Computed values

Calculations on a neutral Pb vacancy in rock-salt PbTe (Fm-3m) (32-atom cell) with PBE0 (remark: doubtful: the moment doesn't fit the electron count, so bands are partly filled on this k-mesh) yield a calculated max. energy gap near EF of 1.119 eV, a calculated HOMO-LUMO energy gap ΔEHL of 0.000 eV, a total magnetization of the cell of 0.500 μB and a maximum local spin moment of 0.048 μB. In experiments on undoped PbTe (rock salt, Fm-3m), the band gap is 0.31 eV (300 K).
Calculations on the (11-20) surface of FeCoNi (P3m1) (3.7 Å film) with LDA yield a mean density of states in a window of roughly ±0.2 eV centred on EF of 1.406 states/eV per atom, a spin polarisation of the electronic states near the Fermi level of -73.76 % and a maximum local spin moment of 2.969 μB.
With r²SCAN, we obtain for MnP-type nickel monosilicide a mean density of states in a window of roughly ±0.2 eV centred on EF of 0.238 states/eV per atom.
Calculations on ScInAlN3 (P3m1, No. 156) with GGA-PBE yield a volume of 11.0 Å³/atom.
Calculations on the bcc tantalum metal(110) surface (7.0 Å thick) with MS2 yield a mean density of states in a window of roughly ±0.2 eV centred on EF of 1.262 states/eV per atom.
Calculations on Au substituting for Cd in PbCdTe2 (R3m) (1 in 7) with LDA (remark: doubtful: it includes the strain energy of another functional's geometry) yield a ΔE_sub of 0.88 eV.
Calculations on the (11-20) surface of NiAs-type CrSb (P63/mmc) (3.9 Å film) with GGA-PBEsol yield a surface energy γ of 1.01 J/m^2.
With GGA-PBE, we obtain for the (110) facet of zinc telluride (ZnTe) (15.0 Å thick) an ionization energy of 5.09 eV. As measured, it has an ionisation energy of 5.76 eV ((110) face).
Calculations on the HfVSi(100) surface (P4/nmm, No. 129) (7.2 Å thick) with LDA yield a mean density of states in a window of roughly ±0.2 eV centred on EF of 0.936 states/eV per atom.
With MS2, we obtain for an ultrathin sheet of BaPbSn2F8 an electron affinity of 1.82 eV.
With PET-OMAD-S (machine-learned potential), we obtain for SnSi5 (I-4m2, No. 119) a volume of 22.1 Å³/atom.
Calculations on the ordered Cd0.25Zn0.75O(11-20) surface (P3m1, No. 156) (6.6 Å thick) with LDA (remark: doubtful: it includes the strain energy of another functional's geometry) yield a surface energy γ of 1.01 J/m^2.
Calculations on an ultrathin sheet of tin monotelluride (SnTe) (R-3m, No. 166) (3-layer slab) with GGA-PBEsol yield an electron affinity of 4.23 eV. Measurements on SnTe (cubic, Fm-3m) find an electron affinity of 4.5 eV (298 K).
Calculations on the HfTiN(100) surface (Cmmm, No. 65) (3.5 Å thick) with SevenNet-0 (machine-learned potential) yield a surface energy γ of 1.71 J/m^2.
With MACE-MPA-0 (machine-learned potential), we obtain for the delafossite YCuO2(11-20) surface (R-3m, No. 166) (5.3 Å thick) a surface energy γ of 1.04 J/m^2.
With GGA-PBEsol, we obtain for substitutional Zr on the vanadium site (Zr_V) (next to 4 Cr and 4 V) in V3Cr (Fm-3m, No. 225) (1 of 24 replaced) a mean density of states in a window of roughly ±0.4 eV centred on EF of 1.354 states/eV per atom.